Calculated properties

compound & symmetry & case & method & remark & result & measured \\
\hline
FeNi & P4/nmm & - & r2SCAN & - & density of states within about 0.2 eV of the Fermi energy 0.850 states/eV per atom; average band velocity magnitude at E$_F$ 3.394 10⁵ m/s; DOS spin polarization near E$_F$ -65.90 %; maximum spin magnetic moment on a single atom 2.839 μ_B & Fe0.5Ni0.5 (alloy, Fm-3m): ordered moment = 2.54 μB (single crystal, for Fe, 300 K, disordered, neutron scattering) \\
NbP$_2$V & Imm2 & (001) biaxial strain, ε = -3% & revTPSS & - & density of states within about 0.2 eV of the Fermi energy 0.265 states/eV per atom; average band velocity magnitude at E$_F$ 2.840 10⁵ m/s & - \\
HfTi2TaSi4 & Pmmm & at 16 GPa & LDA & - & density of states within about 0.2 eV of the Fermi energy 0.481 states/eV per atom & - \\
GeHfSi & F222 & - & PBE & - & density of states within about 0.2 eV of the Fermi energy 0.314 states/eV per atom & - \\
Pt5Co4Pd & P4/m & on the lattice of Fe5Co4Pd & PBEsol & - & density of states within about 0.2 eV of the Fermi energy 1.709 states/eV per atom; DOS spin polarization near E$_F$ -39.33 %; maximum spin magnetic moment on a single atom 1.095 μ_B & - \\
hcp scandium & P6$_3$/mmc & (10$\bar{1}$0)-plane biaxial strain: +2.25%, cell clamped out of plane & PBEsol & - & density of states within about 0.2 eV of the Fermi energy 2.041 states/eV per atom; average band velocity magnitude at E$_F$ 2.277 10⁵ m/s; E$_{strained}$ − E$_{unstrained}$ 10.19 meV atom⁻¹; average in-plane stress (σ$_{xx}$ + σ$_{yy}$)/2 (tensile > 0) 2.792 GPa & - \\
Se$_4$SnZr & P2/m & - & rev-vdW-DF2 & - & density of states within about 0.2 eV of the Fermi energy 0.267 states/eV per atom & - \\
Al$_4$Ni$_3$ & R$\bar{3}$m & - & PBEsol & - & density of states within about 0.2 eV of the Fermi energy 0.570 states/eV per atom & - \\
Bh CoPt & P$\bar{6}$m2 & at a pressure of 6 GPa & PBEsol & - & density of states within about 0.2 eV of the Fermi energy 0.966 states/eV per atom; average band velocity magnitude at E$_F$ 3.736 10⁵ m/s; DOS spin polarization near E$_F$ -63.35 %; maximum spin magnetic moment on a single atom 1.869 μ_B & CoPt (P4/mmm) at ambient pressure: ordered moment = 1.7 μB (powder, for Co, neutron diffraction) \\
Ir2NiGe2Si & P3m1 & on the lattice of Co2NiGe2Si & r2SCAN & - & density of states within about 0.2 eV of the Fermi energy 0.218 states/eV per atom & - \\
cubic tantalum(IV) carbide & - & - & revPBE & - & density of states within about 0.2 eV of the Fermi energy 0.314 states/eV per atom; average band velocity magnitude at E$_F$ 9.638 10⁵ m/s & - \\
KSe$_2$Ti & R3m & - & LDA & - & density of states within about 0.2 eV of the Fermi energy 0.573 states/eV per atom; average band velocity magnitude at E$_F$ 2.189 10⁵ m/s; DOS spin polarization near E$_F$ 31.17 %; maximum spin magnetic moment on a single atom 0.738 μ_B & - \\
Si$_3$Sn$_2$ & Imm2 & +0.75% [100]/[001] shear strain & PBE & - & density of states within about 0.2 eV of the Fermi energy 0.074 states/eV per atom; E$_{strained}$ − E$_{unstrained}$ 0.208 meV atom⁻¹; σ$_{shear}$ 0.336 GPa & - \\
MoN$_2$W & P4/mmm & - & LDA & - & density of states within about 0.2 eV of the Fermi energy 0.764 states/eV per atom; average band velocity magnitude at E$_F$ 5.264 10⁵ m/s & - \\
ZrReS$_{4}$ (zirconium rhenium sulfide) & P$\bar{6}$m2, no. 187 & biaxial ε$_{∥}$ = +1%, (0001) plane & vdW-DF & - & density of states within about 0.2 eV of the Fermi energy 0.500 states/eV per atom & - \\
MoO$_6$V$_3$ & R3 & uniaxial strain ε = +2.4% along [0001] & AM05 & doubtful & density of states within about 0.2 eV of the Fermi energy 0.314 states/eV per atom; DOS spin polarization near E$_F$ 37.63 % & - \\